First-principles data

Sr2HfRuO6 [P4/mbm] | DFT (PBE) | theoretical density: 6.967 g/cm^3 | average nearest-neighbor distance: 2.148 Å | cell length a: 5.661 Å | lattice parameter c: 8.194 Å
AgPO3 [R3m] | rSCAN | hole effective mass mh* harmonically averaged over directions: 2.921 m_0
Cd5Zn3Te8 [Cm] | DFT (PBE) | theoretical density: 5.496 g/cm^3 | average nearest-neighbor distance: 2.749 Å | cell length a: 29.92 Å | lattice parameter b: 4.558 Å | lattice parameter c: 7.915 Å | cell angle beta (conventional cell): 95.19 °
KLiTaNbO6 [R3] | DFT (PBE) (remark: doubtful: it includes the strain energy of another functional's geometry) | formation energy: -2.55 eV per atom
CaFeCoO4 [Pmmn] | PBE+U | cell length a: 5.856 Å | lattice parameter b: 11.09 Å | lattice parameter c: 5.048 Å
Si6GeSn5 [P3m1] | PET-OMat-S+D3(BJ) (machine-learned potential) | C44: 28.07 GPa | ν_VRH: 0.208 | Vickers hardness HV from an empirical formula: 5.188 GPa | aggregate compressional wave velocity VP: 4.601 km s⁻¹ | transverse elastic wave velocity in the polycrystal: 2.793 km s⁻¹ | elastic Debye temperature θD: 309.2 K
Y8CrIn3 [P63mc] | DFT (PBE) | formation energy: -0.25 eV per atom
PdNi6In5 [Imm2], -1% biaxial strain in the (001) plane | DFT (PBEsol) | longest Ni bond length in the first coordination shell: 2.666 Å | lattice strain Δd/d0 of the (001) planes: 0.885 %
Y2CoCrO6 [P21/c] | PBE+U | cell length a: 7.529 Å | lattice parameter b: 5.242 Å | lattice parameter c: 5.553 Å | cell angle beta (conventional cell): 90.80 °
MgSiO3 [Imm2], started as Imm2 | SevenNet-0 (machine-learned potential) | lowest optical-branch frequency at the BZ center (negative for an imaginary mode): 169.1 cm⁻¹
Al2PAs [R3m] | GFN1-xTB (tight binding) | C44: 29.44 GPa | ν_VRH: 0.290 | Vickers hardness HV from an empirical formula: 5.070 GPa | aggregate compressional wave velocity VP: 6.057 km s⁻¹ | transverse elastic wave velocity in the polycrystal: 3.294 km s⁻¹ | elastic Debye temperature θD: 393.8 K
ZrCr2MoN4 [P3m1], P3m1 order with 6% unlike pairs | DFT (PBEsol) (remark: doubtful: the run may have ended in a false, metastable or unconverged electronic or spin state) | formation energy: -0.80 eV per atom
diopside (CaMgSi2O6) [C2/c] | DFT (PBE) | shortest Ca nearest-neighbour distance: 2.347 Å | longest Ca bond length in the first coordination shell: 2.822 Å
Ta6Co6Ni [R-3m] | DFT (PBE) | maximum site-projected spin moment: 0.000 μ_B
Ag2MgHgAs2S6 [P1] | DFT (PBEsol) | average volume per atom: 20.9 Å³/atom
BaO2 [Fm-3m] | DFT (PBE) | average volume per atom: 20.0 Å³/atom; vs measured: BaO2 (I4/mmm): volume = 16.52 Å³/atom (diffraction)
GaAlSb2 [R3m], +2% biaxial strain in the (0001) plane | DFT-LDA | lowest optical-branch frequency at the BZ center (negative for an imaginary mode): 47.21 cm⁻¹
rutile SnO2 [P4_2/mnm], -1.5% uniaxial strain along [001] | DFT (PBEsol) | lowest optical-branch frequency at the BZ center (negative for an imaginary mode): 99.75 cm⁻¹
NbO [Pm-3m], +2% biaxial strain in the (001) plane | MACE-MPA-0 (machine-learned potential) | E_strain: 14.93 meV/atom | mean biaxial stress (tension positive): 8.959 GPa
cubic perovskite CaSnO3 [Pm-3m] | r2SCAN meta-GGA | average volume per atom: 13.0 Å³/atom; vs measured: volume = 12.28 Å³/atom (diffraction)
Ti3VO8 [C2/m], +1.8% shear strain between [010] and [100] | DFT (PBE) | average nearest-neighbor distance: 1.940 Å | shortest V nearest-neighbour distance: 1.916 Å | longest V bond length in the first coordination shell: 1.963 Å
VMnAlC [P3m1], P3m1 order with 17% unlike pairs | MACE-MPA-0 (machine-learned potential) | average volume per atom: 11.5 Å³/atom
Ag2InScO4 [P-3m1], +1% biaxial strain in the (0001) plane | PET-MAD-S 1.6 (machine-learned potential) | E_strain: 1.900 meV/atom | mean biaxial stress (tension positive): 2.107 GPa
HfTiN2 [P-6m2] | DFT (PBE) (remark: doubtful) | mean Fermi velocity ⟨vF⟩: 4.033 10⁵ m/s